- ordered In0.5Ga0.5Se in R3m, +3% biaxial strain in the (0001) plane, other dimensions held: PBE+D3(BJ) nearest-neighbor distance averaged over all atoms 2.602 angstrom, distance from selenium to the closest atom in its first coordination shell 2.556 angstrom, distance from selenium to the furthest atom in its first coordination sphere 2.658 angstrom
- ordered Ag2S0.5Se0.5 in Amm2: r2SCAN (remark: doubtful: it relaxed to a cell whose proportions differ from the given one's by over 8%) formation energy per atom -0.1 eV per atom
- Rb2ZnSeSO6 in R-3m: PBEsol mean atomic volume 15 Å^3/atom
- ordered ZnS0.5Se0.5 in P-4m2, +1.5% biaxial strain in the (001) plane: rVV10 elastic strain energy 2.231 meV per atom, average in-plane stress (σxx + σyy)/2 (tensile > 0) 1.103 GPa
- silver indium selenide in R-3m: r2SCAN density ρ 7.005 g/cm³, nearest-neighbor distance averaged over all atoms 2.806 angstrom, a 3.966 angstrom, c-axis length 19.87 angstrom, smallest separation between any silver atom and another atom 2.866 angstrom; vs expt.: a = 3.947, c = 19.884 Å (α-NaFeO2 type, 300 K, metastable high-pressure phase at 1 bar); AgInSe2 (chalcopyrite, I-42d): density 5.8 g/cm³
- Sr4Bi3 in I-43d, +2.4% uniaxial strain along [111]: LDA theoretical band gap 0.0 eV
- ordered SnCd0.5Zn0.5O2 in P4/mmm: PBEsol formation energy per atom -0.9 eV per atom
- CdPbSeTe in P3m1: MACE-MPA-0 (machine-learned potential) formation energy per atom -0.4 eV per atom
- ordered Ge0.25Si0.75 in C2/m, at 2 GPa: r2SCAN a 12.79 angstrom, cell length b 3.859 angstrom, c-axis length 6.674 angstrom, density ρ 3.213 g/cm³, nearest-neighbor distance averaged over all atoms 2.345 angstrom
- Cu3Au-type PtCu3: PET-OMAD-S (machine-learned potential) mean atomic volume 12 Å^3/atom
- NaCl-type silver chloride: PBE+D3 shear modulus (VRH average) 9.11 GPa, Young's modulus (Voigt–Reuss–Hill average) 25.78 GPa, elastic stiffness coefficient c11 69.17 GPa, elastic stiffness coefficient c12 40.81 GPa, elastic stiffness coefficient c44 6.73 GPa; vs expt.: shear modulus 7.1 GPa, Young's modulus 20 GPa, C11 75.85 GPa (single crystal, 20 K, ultrasonic), C12 36.1 GPa (cubic, single crystal, 298 K), C44 6.2 GPa (295 K)
- AuZn2 in I4/mmm, +1.5% uniaxial strain along [110]: PET-MAD-S 1.6 (machine-learned potential) mean atomic volume 15 Å^3/atom
- CuGe3Te4 in Cmmm: PET-MAD-S 1.6 (machine-learned potential) mean atomic volume 25 Å^3/atom
- rutile GeO2 in P42/mnm, +2.25% biaxial strain in the (110) plane, other dimensions held: PBE elastic strain energy 17.35 meV per atom, average in-plane stress (σxx + σyy)/2 (tensile > 0) 12.09 GPa
- WHf2ReS5Se3 in Pm: r2SCAN D(E) averaged from about 0.4 eV below to about 0.4 eV above EF 0.345 states/eV per atom
- RuCrCl6, sheet: PBEsol theoretical band gap 0.0 eV
- ordered Ga0.5Al0.5As0.5P0.5 in Cm, +3% uniaxial strain along [100]: LDA hole effective mass (harmonic mean over directions) 0.206 m₀
- ordered GeS0.5Se0.5, isolated sheet, +2% uniaxial strain along a shortest lattice vector: LDA electron affinity 3.6 eV
- LaCuS2 in P21/c: HSE06 theoretical band gap 2.2 eV
- LiRuGa2 in Fm-3m: PBEsol mean atomic volume 13 Å^3/atom; vs expt.: volume 14.03 Å³/atom (diffraction)
- Rb2KNi2O4 in Cmcm: r2SCAN max. atomic spin moment ms 0.520 μB
- rutile nickel fluoride, +3% biaxial strain in the (001) plane: CHGNet 0.3.0 (machine-learned potential) mean atomic volume 12 Å^3/atom; vs expt.: unstrained NiF2 (P42/mnm): volume 11.11 Å³/atom (diffraction)
- Zn3Al2Ge3N8 in Cmm2, at 5 GPa: PBEsol theoretical band gap 0.0 eV
- ordered Hf0.25Zr0.25Ti0.5O2 in C222, +1.2% uniaxial strain along [001]: PW91 theoretical band gap 2.2 eV
- Ag6ScAl5O12 in P-31m: MACE-MPA-0 (machine-learned potential) bulk modulus 151 GPa
- MnFeNi6 in P4/mmm: PBE (remark: doubtful: it includes the strain energy of another functional's geometry) formation energy per atom -0.1 eV per atom
- Hg2SO4 in P2/c, -1% biaxial strain in the (001) plane: PET-OMat-S+D3(BJ) (machine-learned potential) mean atomic volume 17 Å^3/atom; vs expt.: unstrained Hg2SO4 (P2/c): volume 16.61 Å³/atom (diffraction)
- Y2Sc5N7 in Immm: PBEsol distance from scandium to the furthest atom in its first coordination sphere 2.325 angstrom
- SnZrO3 in Pm-3m, started as Pmmm: r2SCAN relative total energy (Pm-3m phase taken as zero) 0.00 meV per atom
- pyrochlore indium disilicate, on the lattice of In2Ge2O7: r2SCAN electron effective mass m* 0.25 m₀
- PdSnSb2 in R3m, +0.75% shear strain between [11-20] and [1-100]: LAK theoretical band gap 0.0 eV
- HfSn2S3Se3 in Cm: HSE06 theoretical minimum direct band gap 1.571 eV